Calculated properties

When the (101) surface of Hf2Rh2Au (P4/mbm) (10.3 Å film) is calculated with r2SCAN+SOC, the computed band gap is 0.00 eV.

We ran DFT-PBEsol on a neutral magnesium-site vacancy (site 3 of 3) in tetragonal Cu<sub>2</sub>LaMg<sub>6</sub> (P4/mmm, #123) (relative to the pure elements, supercell of 72 atoms) (remark: doubtful) and found that its formation energy is 1.14 eV.

We ran DFT-HSE06 on the (11-20) surface of trigonal C<sub>2</sub>NTaZr<sub>2</sub> (P3m1, #156) (slab thickness = 9.7 Å) and found that its work function is 3.05 eV.

We ran DFT (LDA) on the (100) surface of CaPtSiGe2 (I4mm) (13.1 Å film) (remark: doubtful: it includes the strain energy of another functional's geometry) and found that its surface energy is 1.03 J/m2.

When Mn substituting for Ru in TiVRuSn (F-43m) (1 in 8) is calculated with DFT-PBEsol, the density of states within about 0.4 eV of the Fermi level is 0.452 states/eV per atom, the spin polarisation near the Fermi level is 20.49 %, the net spin moment of the cell is 22.93 μB and the largest spin moment on one atom is 2.258 μB.

When titanium incorporated on the tantalum sublattice (site 1 of 2) in hexagonal AlB<sub>10</sub>Ta<sub>4</sub> (P6/mmm, #191) (dopant: Ti, 25%) is calculated with DFT-PBEsol, the density of states within about 0.4 eV of the Fermi level is 0.207 states/eV per atom.

We ran r2SCAN+SOC on a neutral bismuth-on-tellurium antisite defect in trigonal Bi<sub>2</sub>La<sub>3</sub>Te (P-3m1, #164) (simulation box of 24 atoms) and found that its density of states within about 0.4 eV of the Fermi level is 0.354 states/eV per atom.

We ran DFT-PBEsol on the (0001) surface of ilmenite cobalt(II) titanate (slab thickness = 4.6 Å) and found that its mean distance to the nearest neighbour is 1.845 Å, its distance between the film's outermost nuclei is 2.414 Å and its shortest distance between two atoms is 1.819 Å.

We ran PET-MAD-S 1.6 (machine-learned potential) on monoclinic CTaZr (C2/m, #12) (remark: doubtful: the cell is unstable against strain in DFT) and found that its shear modulus (Hill average) is 90.54 GPa, its Young's modulus (Hill average) is 229.8 GPa, its Poisson's ratio (Hill average) is 0.269, its longitudinal speed of sound in a polycrystal is 5.287 km/s, its transverse speed of sound in a polycrystal is 2.972 km/s and its elastic Debye temperature is 396.2 K.

When the (110) surface of orthorhombic cesium iodate (Pmn2<sub>1</sub>, #31) (slab thickness = 15.0 Å) is calculated with N12, the electron affinity is 2.09 eV.

We ran DFT-PBEsol on Au2GeO3 (Cc) and found that its onset of strong absorption (10 per μm) is 2.461 eV, its reflectance at 589 nm is 23.88 %, its refractive index at 589 nm is 2.884, its extinction coefficient at 589 nm is 0.263, its refractive index at 193 nm is 1.756 and its extinction coefficient at 193 nm is 1.215.

When the (100) surface of ZrMoGe (Pnma) (3.5 Å film) is calculated with DFT-PBEsol, the density of states within about 0.2 eV of the Fermi level is 1.036 states/eV per atom.

When the (11-20) surface of trigonal Li<sub>2</sub>N<sub>2</sub>U (P-3m1, #164) (slab thickness = 3.4 Å) is calculated with HSEsol, the magnetic moment is 0.40 μB/atom.

When the (11-20) surface of rhombohedral CdMgTe<sub>4</sub>Zn<sub>2</sub> (R3m, #160) (slab thickness = 11.0 Å) is calculated with DFT-PBEsol, the ionization potential is 5.32 eV.

We ran DFT-r2SCAN on the (010) surface of In2PSb (Cm) (10.9 Å film) and found that its computed smallest direct gap is 1.150 eV.

We ran DFT-HSE06 on the (10-11) surface of rhombohedral calcium stannate (R-3, #148) (slab thickness = 13.6 Å) and found that its ionization potential is 6.05 eV. Measurements on CaSnO3 (Pnma) find an ionisation energy of 8.207 eV (film, 17 nm, in situ UPS).

When orthorhombic AlCoNiYZr (Pmm2, #25) is calculated with DFT-r2SCAN, the volume is 17.2 Å³/atom.

When a neutral strontium-on-tin antisite defect in monoclinic OSn<sub>2</sub>Sr<sub>6</sub> (P2<sub>1</sub>/c, #14) (simulation box of 36 atoms) is calculated with DFT-r2SCAN (remark: doubtful: the moment doesn't fit the electron count, so bands are partly filled on this k-mesh), the net spin moment of the cell is 3.256 μB and the largest spin moment on one atom is 0.359 μB.

When a neutral indium-on-palladium antisite defect (site 1 of 2) in monoclinic CaIn<sub>6</sub>Pd<sub>6</sub> (C2/m, #12) (simulation box of 26 atoms) is calculated with rev-vdW-DF2, the density of states within about 0.4 eV of the Fermi level is 0.444 states/eV per atom.

We ran DFT-r2SCAN on gallium incorporated on the tellurium sublattice in gamma-tellurium dioxide (1 out of 8) and found that its net spin moment of the cell is 1 μB and its largest spin moment on one atom is 0.161 μB.

We ran PBEsol+DMFT on trigonal AuNi<sub>2</sub>Se<sub>3</sub> (P-3m1, #164) and found that its largest lasting moment of a d shell in the paramagnet is 0.082 μB and its largest instantaneous moment of a d shell is 1.081 μB.

When the (110) surface of tetragonal CoFePt (I4mm, #107) (slab thickness = 3.8 Å) is calculated with DFT-HSE06, the computed band gap is 0.00 eV.

When the (110) surface of orthorhombic AsGaInSb (P222<sub>1</sub>, #17) (slab thickness = 4.3 Å) is calculated with DFT-PBEsol, the surface energy is 0.41 J/m2.

We ran DFT-r2SCAN on hafnium incorporated on the molybdenum sublattice (15-fold site) in monoclinic pentamolybdenum trisilicide (C2/c, #15) (1 out of 20) and found that its density of states within about 0.4 eV of the Fermi level is 0.567 states/eV per atom.

We ran rVV10 on Cl substituting for O in AgNCO (Cmcm) (12.5% Cl) and found that its lattice constant a is 3.661 Å, its lattice constant b is 11.51 Å, its lattice constant c is 5.978 Å, its mean distance from the doped site to its nearest neighbour is 2.662 Å and its change in volume per atom is 1.220 %.

We ran r2SCAN+SOC on the (010) surface of orthorhombic Mo<sub>3</sub>Nb<sub>2</sub>W (Cmmm, #65) (slab thickness = 13.5 Å) and found that its work function is 4.53 eV.

We ran DFT-r2SCAN on silicon incorporated on the germanium sublattice in rhombohedral Co<sub>4</sub>Ga<sub>3</sub>Ge (R3, #146) (1 out of 4) and found that its lattice constant a is 6.538 Å, its lattice constant c is 7.854 Å, its mean distance from the doped site to its 13 nearest neighbours is 2.608 Å and its change in volume per atom is -0.509 %.

We ran AM05 on sodium incorporated on the cadmium sublattice in rhombohedral Al<sub>2</sub>CdO<sub>6</sub>Sn (R3, #146) (1 out of 7) (remark: doubtful) and found that its net spin moment of the cell is 0.335 μB and its largest spin moment on one atom is 0.013 μB.

We ran PBEsol+U on the (010) surface of orthorhombic nickel metavanadate (Amm2, #38) (slab thickness = 10.7 Å) and found that its electron affinity is 5.93 eV.

We ran DFT-r2SCAN on silver incorporated on the palladium sublattice (site 1 of 3) in tetragonal Ge<sub>3</sub>La<sub>2</sub>Pd<sub>4</sub>Si (P-4m2, #115) (1 out of 16) and found that its substitution energy is 1.00 eV.

When gold incorporated on the mercury sublattice in monoclinic HgMgS<sub>3</sub>Zn (C2, #5) (1 out of 5) is calculated with DFT-r2SCAN, the substitution energy is 1.35 eV.

When the (100) surface of monoclinic Mo<sub>4</sub>Ta<sub>4</sub>W<sub>3</sub> (C2/m, #12) (slab thickness = 14.3 Å) is calculated with SG4, the density of states within about 0.2 eV of the Fermi level is 0.789 states/eV per atom.